Computed values

D019 Ti3Ga [P63/mmc] / DFT-PBEsol / density: 5.652 g/cc / mean nearest-neighbour (NN) spacing: 2.760 Å / a-axis lattice constant: 5.616 Å / lattice constant c: 4.590 Å / mean distance between the gallium site and the 12 closest atoms: 2.799 Å; vs lab value: a = 5.742, c = 4.635 Å (diffraction)
ZrTa3AlC5 [R3m], -0.75% uniaxial strain along [0001] / DFT (LDA) / a-axis lattice constant: 3.142 Å / lattice constant c: 38.04 Å / density: 11.04 g/cc / mean nearest-neighbour (NN) spacing: 2.201 Å / shortest Ta–neighbor distance in the first coordination shell: 2.192 Å / longest center-to-vertex distance in the Ta coordination polyhedron: 2.214 Å
ZrSSe, two-dimensional structure, +2% biaxial strain in its plane / DFT-HSE06 (remark: doubtful) / VBM depth below vacuum: 6.4 eV
Ga<sub>2</sub>In<sub>4</sub>N<sub>3</sub>As<sub>3</sub> [Cm] / DFT (LDA) / average volume per atom: 19 A^3/atom
gallium aluminum phosphide Ga<sub>5</sub>AlP<sub>6</sub> [P3m1] / DFT (LDA) / electron effective mass: 0.16 mₑ
potassium scandium titanium oxide KScTi<sub>2</sub>O<sub>6</sub> [Amm2] / DFT-PBEsol / electron effective mass: 2.01 mₑ
niobium tungsten molybdenum sulfide NbW<sub>2</sub>MoS<sub>8</sub> [P-6m2] / DFT-PBEsol / electronic density of states near the Fermi level (within about 0.4 eV): 0.188 states/eV per atom
tin germanide SnGe [Fmmm], +2.25% shear strain between [010] and [100] / PET-OMAD-S (machine-learned potential) / lowest Γ-point phonon frequency excluding acoustic modes (imaginary reported as negative): 42.22 cm^-1
bcc Pd / MEAM (force field) / energy relative to fcc: 169.5 meV per atom
La-Ag-Tl-Cd compound La<sub>2</sub>Ag<sub>4</sub>TlCd [P4/mmm] / optB88-vdW / ΔE<sub>f</sub>: -0.3 eV per atom
Sn<sub>3</sub>SSe<sub>5</sub> [R3], -1.5% biaxial strain in the (0001) plane / PET-OMAD-S+D3(BJ) (machine-learned potential) / average volume per atom: 23 A^3/atom
Ti3VS5Se3 [P3m1] / optB86b-vdW / electronic density of states near the Fermi level (within about 0.4 eV): 0.443 states/eV per atom / spin polarisation near the Fermi level: -4.02 % / maximum local spin moment: 0.778 μ_B